| Formula | Symmetry | Case | Functional | Result | experiment |
|---|---|---|---|---|---|
| RbSb2TlZn2(11-20) surface | P-3m1 | thickness t = 6.8 Å | LDA | theoretical min. direct gap 0.442 eV | - |
| O4SnSr2 | P4_2/ncm | - | DD-r²SCANH | theoretical largest energy gap near the Fermi level 6.029 eV; theoretical energy separation between the highest filled and lowest empty states 6.029 eV | O4SnSr2 (Cmce): optical gap = 4.6 eV (roughly, at an unstated temperature, by optical absorption) |